DFT results

According to r2SCAN, Sc2Pd2Ga(100) in Immm (8.5 Å film) has a work function φ of 4.11 eV. According to vdW-DF, Sc3HfCu2(110) in P4/mmm (4.5 Å film) has a work function φ of 2.71 eV. According to HSE12, a (10-10) film of Zr2NiZn3 (about 9 Å thick (on the ordered crystal's own axes), with Hg for the outermost Zn) (remark: doubtful) has a work function φ of 3.76 eV. According to HSE06, TiPt3(100) in I4/mmm (7.8 Å film) has a work function φ of 4.74 eV. In the lab, TiPt3 (Pm-3m) shows a work function of 5.02 eV (single crystal, (111) face, ultraviolet photoelectron spectroscopy).